MgLa2TiO6 [P21/c] / MACE-MPA-0 (machine-learned potential) / volume per atom 12.5 Å3/atom; vs observed: volume = 12.10 Å³/atom (diffraction)